Simulation summary

With PET-OMat-S (machine-learned potential), we obtain for Cu2CdSnSTe3 (space group No. 8) a volume per atom of 28.4 Å³ per atom.

Calculations on CdGeTeO6 (space group No. 149) with HSE yield a volume per atom of 12.0 Å³ per atom.

With r2SCAN-L, we obtain for Na2Be2AsP (space group Imma) a volume per atom of 16.3 Å³ per atom.

With r²SCAN, we obtain for Lu2AlSn3O6 (space group No. 12) a volume per atom of 15.0 Å³ per atom.

With r²SCAN, we obtain for ordered GaAs0.8Sb0.2 (space group No. 119) a volume per atom of 23.9 Å³ per atom.

Calculations on B19 WIr (space group Pmma) (+1.5% biaxial strain in the (100) plane) with SCAN yield a volume per atom of 14.8 Å³ per atom. Measurements on unstrained WIr (Pmma) find a volume of 14.78 Å³/atom (diffraction).

With LDA, we obtain for L10 AuCu (-2.4% uniaxial deformation along [001]) a volume per atom of 13.7 Å³ per atom. As measured, unstrained AuCu (P4/mmm) has a volume of 14.39 Å³/atom (diffraction).

Calculations on Fe2CoSn (space group F-43m) with BEEF-vdW yield a volume per atom of 13.5 Å³ per atom.